Calculated properties

We ran DFT (PBEsol) on NiAs-type niobium monosulfide (biaxial ε∥ = +1.5%, (10-10) plane) and found that its mean atomic volume is 15.3 A^3/atom. In the lab, unstrained NbS (P63/mmc) shows a volume of 15.42 Å³/atom (diffraction).

We ran DFT (PBEsol) on Y3Zr3SbAs5 (Cm) and found that its mean atomic volume is 22.2 A^3/atom.

We ran hybrid DFT (HSE06) on cubic Mg3Er (Fm-3m, #225) (remark: doubtful) and found that its mean atomic volume is 24.2 A^3/atom.

We ran r2SCAN+D3(BJ) on 2H-WS2 (P63/mmc) and found that its mean atomic volume is 18.0 A^3/atom. Experimentally, WS2 (P63/mmc) has a volume of 17.68 Å³/atom (diffraction).